{"compound": "Al4P3N", "space_group": "P-43m, no. 215", "method": "DFT (PBE)", "lowest optical phonon at the zone centre (negative if imaginary) [cm⁻¹]": 158.4}
{"compound": "hcp Li", "space_group": "P63/mmc", "system": "+5.4% shear strain between [11-20] and [1-100]", "method": "MEAM (force field)", "lowest optical phonon at the zone centre (negative if imaginary) [cm⁻¹]": 109.2}
{"compound": "CdZnSi2O6", "space_group": "R3, no. 146", "method": "DFT (PBEsol)", "lowest optical phonon at the zone centre (negative if imaginary) [cm⁻¹]": 104.2, "mean electronic relative permittivity": 3.986, "long-wavelength refractive index (mean over directions)": 1.996, "birefringence (extraordinary less ordinary index)": 0.085}
{"compound": "zinc-blende CdTe", "system": "(110) plane strained biaxially by +1%", "method": "PET-OMAD-S (machine-learned potential)", "lowest optical phonon at the zone centre (negative if imaginary) [cm⁻¹]": 139.8}
{"compound": "Zr2HfO6", "space_group": "P-3m1, no. 164", "system": "at 5 gigapascals", "method": "DFT (PBE)", "lowest optical phonon at the zone centre (negative if imaginary) [cm⁻¹]": 93.74}
{"compound": "LaScAlN3", "space_group": "P3m1, no. 156", "method": "PET-MAD-S 1.6 (machine-learned potential)", "lowest optical phonon at the zone centre (negative if imaginary) [cm⁻¹]": 105.6}
{"compound": "InAlSb2", "space_group": "Pmn2_1, no. 31", "system": "(100) plane strained biaxially by -1.5%", "method": "SevenNet-l3i5 (machine-learned potential)", "lowest optical phonon at the zone centre (negative if imaginary) [cm⁻¹]": 29.93}
{"compound": "Al3Sn", "space_group": "C2/m, no. 12", "method": "PET-OMAD-S (machine-learned potential)", "lowest optical phonon at the zone centre (negative if imaginary) [cm⁻¹]": 34.20}
{"compound": "willemite-II Si3N4", "system": "at 8 gigapascals", "method": "DFT (PBEsol)", "lowest optical phonon at the zone centre (negative if imaginary) [cm⁻¹]": 269.9, "mean electronic relative permittivity": 4.687, "experimental value": "Si3N4 (P63/m) at ambient pressure: electronic permittivity 4"}
{"compound": "Cd2SSe", "space_group": "R3m", "system": "+1.5% biaxial strain in the (0001) plane, other dimensions held", "method": "SevenNet-0+D3(BJ) (machine-learned potential)", "lowest optical phonon at the zone centre (negative if imaginary) [cm⁻¹]": 39.71}
{"compound": "PbHfO3", "space_group": "Pm-3m, no. 221", "system": "using the PbTiO3 cell parameters", "method": "DFT (PBE)", "remark": "doubtful", "lowest optical phonon at the zone centre (negative if imaginary) [cm⁻¹]": -149.0}
{"compound": "LuNiP", "space_group": "F-43m, no. 216", "method": "DFT (PBE)", "lowest optical phonon at the zone centre (negative if imaginary) [cm⁻¹]": 202.8}
{"compound": "CdZn2Te3", "space_group": "I-4m2, no. 119", "system": "+1.5% shear, axes [001] and [110]", "method": "Stillinger-Weber (force field)", "lowest optical phonon at the zone centre (negative if imaginary) [cm⁻¹]": 60.81}
{"compound": "SrMgSe2", "space_group": "R-3m", "method": "DFT (PBEsol)", "lowest optical phonon at the zone centre (negative if imaginary) [cm⁻¹]": 115.9}
{"compound": "MnP-type NiSi", "method": "PET-OMat-S (machine-learned potential)", "lowest optical phonon at the zone centre (negative if imaginary) [cm⁻¹]": 156.6}
{"compound": "double perovskite Ba2ScNbO6", "space_group": "Fm-3m", "system": "-0.8% biaxial strain in the (001) plane", "method": "DFT (PBEsol)", "lowest optical phonon at the zone centre (negative if imaginary) [cm⁻¹]": 68.50, "mean electronic relative permittivity": 5.254, "long-wavelength refractive index (mean over directions)": 2.292, "birefringence (extraordinary less ordinary index)": -0.008}